Calculated properties

GGA-PBEsol predicts that a β-Ge$_{3}$N$_{4}$(0001) slab [P6$_{3}$/m] (slab thickness = 7.8 Å) has a calculated direct band gap of 0.700 eV.

GGA-PBE predicts that Al$_{2}$SiO$_{5}$ [Cmcm] has a calculated direct band gap of 5.586 eV. In the lab, Al2SiO5 (Pnma) shows a band gap of 9.1 eV (single crystal, XPS valence edge plus core-level electron energy loss onset).

GGA-PBEsol predicts that a Ca$_{2}$SrF$_{6}$(10$\bar{1}$0) slab [P$\bar{3}$m1] (slab thickness = 13.6 Å) has a calculated direct band gap of 5.895 eV.

GGA-PBEsol gives an ordered Ge$_{0.5}$Si$_{0.5}$O$_{2}$(100) slab [Pmn2$_{1}$] (slab thickness = 5.6 Å) a calculated direct band gap of 2.818 eV.

HSE predicts that InCu$_{2}$ScO$_{4}$ [C2/m] has a calculated direct band gap of 2.831 eV.

DFT-LDA gives a HfO$_{2}$(001) slab [Pbca] (slab thickness = 15.3 Å) a calculated direct band gap of 3.529 eV. When bulk HfO2 (phase not stated) is measured, the smallest direct gap is 5.9 eV.

HSE gives a sheet of Mg2CaCl6 [C2/m] (2 layers) a calculated direct band gap of 6.939 eV.

GGA-PBE gives a SnCa$_{2}$O$_{4}$(010) slab [Pbam] (slab thickness = 4.8 Å) a calculated direct band gap of 2.716 eV. When bulk SnCa2O4 (Pbam) is measured, the band gap is 5.05 eV.

r²SCAN+D3(BJ)-ATM gives Zn$_{2}$MgO$_{3}$ [P3m1] a calculated direct band gap of 1.783 eV. Experimentally, Zn2MgO3 (alloy, P63mc) has a band gap of 3.99 eV (film, optical transmission).

HSE06@PBE gives ferroelectric LiTaO3 [R3c] a calculated direct band gap of 5.602 eV. Experiment gives it a smallest direct gap of 4.9 eV (298 K).

GLLB-SC gives orthorhombic ZnGeN2 [Pna21] a calculated direct band gap of 2.778 eV. When it is measured, the band gap is 3.2 eV.

HSE06@PBE predicts that ordered In$_{0.4}$Ga$_{0.6}$P [Cm] has a calculated direct band gap of 1.727 eV. When In0.4Ga0.6P (alloy, F-43m) is measured, the optical gap is 1.85 eV (approximate, 3.5-4 nm film made by ion implantation on GaP(111), optical absorption).

vdW-DF-C09 gives a two-dimensional crystal of MoWSTe$_{3}$ [Pmc2$_{1}$] (1-layer) a calculated direct band gap of 1.148 eV.

DFT-LDA gives a sheet of SnGeSe2 [P21/m] (1 layer) a calculated direct band gap of 1.132 eV.

GGA-PBEsol predicts that the (11-20) surface of NaInSe2 [R-3m] (4.0 Å film) has a calculated direct band gap of 2.262 eV.

WC predicts that an ordered Mg$_{0.4}$Zn$_{0.6}$S(11$\bar{2}$0) slab [R3m] (slab thickness = 3.9 Å) has a calculated direct band gap of 3.499 eV.

HSE06@PBE gives a thortveitite-type In$_{2}$Ge$_{2}$O$_{7}$(110) slab (slab thickness = 16.0 Å) a calculated direct band gap of 3.348 eV. Experiment gives bulk In2Ge2O7 (C2/m) a band gap of 4.43 eV.

RPBE gives the (11-20) surface of CuTaO3 [R-3c] (10.3 Å film) a calculated direct band gap of 1.322 eV. Experimentally, bulk CuTaO3 (R-3c) has a band gap of 2.23 eV (powder, diffuse reflectance).

HSE06@PBE predicts that a trigonal NbLiO$_{3}$(11$\bar{2}$0) slab (slab thickness = 10.4 Å) has a calculated direct band gap of 5.037 eV. Experiment gives bulk NbLiO3 (R3c) a smallest direct gap of 3.8 eV (single crystal, optical absorption).

HSE06@PBE predicts that a two-dimensional crystal of Sn$_{3}$S$_{5}$Se [Cm] (layer count 2) has a calculated direct band gap of 1.783 eV.

PBE0@PBE predicts that a two-dimensional crystal of WSSe [P$\bar{3}$m1] (layer count 5) has a calculated direct band gap of 2.873 eV. In the lab, WSSe (alloy, P63/mmc) shows an optical gap of 1.77 eV (1 layer, micro-photoluminescence peak).

HSE gives a slab model of the (110) surface of PtSnTe$_{4}$ (film thickness ~11 Å, {100}-oriented with respect to the parent cubic axes, Ti in place of the outermost Pt) a calculated direct band gap of 1.016 eV.

GLLB-SC gives a two-dimensional crystal of Pb$_{3}$CaI$_{8}$ [P$\bar{3}$m1] (1-layer) a calculated direct band gap of 4.935 eV.

PBE0@PBE gives a NbTaO$_{5}$(010) slab [Cm] (slab thickness = 9.6 Å) a calculated direct band gap of 4.880 eV.

PBE0@PBE gives a sheet of BiSbS3 [R3m] (2 layers) a calculated direct band gap of 1.624 eV.

PBE0@PBE predicts that the (11-20) surface of MgZnSe2 [P3m1] (10.4 Å film) has a calculated direct band gap of 3.963 eV.

PBE0@PBE predicts that a CuPt-ordered InP$_{0.5}$As$_{0.5}$(11$\bar{2}$0) slab [R3m] (slab thickness = 6.3 Å) has a calculated direct band gap of 2.061 eV.

PBE+D3(BJ) predicts that a sheet of In2SeS [P-3m1] (3 layers) has a calculated direct band gap of 1.019 eV.

PBE0@PBE predicts that an AlGaB$_{2}$N$_{4}$(11$\bar{2}$0) slab [P3m1] (slab thickness = 4.3 Å) has a calculated direct band gap of 3.538 eV.

DFT-LDA predicts that an ordered Mg$_{0.5}$Cd$_{0.5}$S(11$\bar{2}$0) slab [P3m1] (slab thickness = 4.1 Å) has a calculated direct band gap of 2.835 eV.

HSE predicts that ZrHf$_{2}$Se$_{6}$ [C2/m] has a calculated direct band gap of 1.123 eV.

RPBE predicts that alpha-GeTe has a calculated direct band gap of 0.968 eV.